First-principles data

Hg3S2Se in R3m by LAK → computed band gap 0.00 eV
In<sub>4</sub>Se<sub>3</sub> in R-3m, No. 166, at the lattice parameters of In<sub>4</sub>Te<sub>3</sub> by HSE → computed band gap 0.00 eV; vs experiment: unstrained In4Se3 (Pnnm): band gap 0.65 eV
TaNi<sub>3</sub>Al<sub>2</sub> in P4/mmm, No. 123 by HSE → computed band gap 0.00 eV
Zn<sub>4</sub>STe<sub>3</sub> in Amm2, No. 38 by HISS+SOC → computed band gap 1.48 eV
VPt in P2<sub>1</sub>/m, No. 11, at the lattice parameters of VNi by HSE → computed band gap 0.00 eV
Mg<sub>3</sub>Mn<sub>3</sub>Se<sub>4</sub>Te<sub>2</sub> in P3m1, No. 156, at the lattice parameters of Mg<sub>3</sub>Zn<sub>3</sub>Se<sub>4</sub>Te<sub>2</sub> by HSE12 → computed band gap 1.82 eV
Pt<sub>6</sub>CdAg<sub>3</sub> in Pm, No. 6, (010) plane strained biaxially by +1.5% by HSE12s → computed band gap 0.00 eV
Li<sub>2</sub>MgZnBi<sub>2</sub> in P-4m2, No. 115 by GGA-PBEsol → computed band gap 0.00 eV
ScGaAl<sub>2</sub>N<sub>4</sub> in Cm, No. 8 by TASK → computed band gap 4.35 eV
Cd4ZnS2Te3 in R3m by LDA (remark: doubtful: the gap is so narrow that the bands may be crossed or inverted) → computed band gap 0.03 eV
SnGe7Si4 in P3m1 by HSE → computed band gap 0.23 eV
BaRhSnGe2 in I4mm, on the lattice of BaNiSnGe2 by GGA-PBEsol → computed band gap 0.00 eV
GaBNAs in P-6m2, +0.5% biaxial strain in the (0001) plane by HSE06+D3(BJ) → computed band gap 0.43 eV
Ta<sub>2</sub>C in R-3m, No. 166, at the lattice parameters of Zr<sub>2</sub>C by HSEsol → computed band gap 0.00 eV; vs experiment: unstrained Ta2C (hexagonal L'3 type, P63/mmc): band gap 0 eV (a metal, no gap)
LiZnSBr in P3m1, No. 156, at the lattice parameters of LiCdSBr by MN12-SX → computed band gap 2.75 eV
Mg<sub>3</sub>Cd<sub>2</sub>O<sub>5</sub> in Immm, No. 71 by RS-DDH → computed band gap 3.38 eV
Hf5Cd in P4/mmm, +2% uniaxial strain along [100], other dimensions held by AM05 → computed band gap 0.00 eV
NaAg<sub>2</sub>ScCl<sub>6</sub> in R3, No. 146 by HSE → computed band gap 4.53 eV
Cd<sub>3</sub>ZnO<sub>4</sub> in P-43m, No. 215 by HSE → computed band gap 1.22 eV; vs experiment: Cd3ZnO4 (alloy, Fm-3m): optical gap 2.8 eV
BNbO4 in I-4 by HSE → computed band gap 6.20 eV
SrCaRhGa in R3m, No. 160 by GGA-PBEsol → computed band gap 0.00 eV
c-BN, +1% uniaxial deformation along [001] by ωB97X → computed band gap 11.08 eV; vs experiment: unstrained BN (cubic, F-43m): band gap 6.4 eV
In<sub>4</sub>AlN<sub>5</sub> in Imm2, No. 44 by WC → computed band gap 0.00 eV
PbCdSSe in P3m1, No. 156, at the lattice parameters of PbHgSSe by GGA-PBEsol → computed band gap 1.18 eV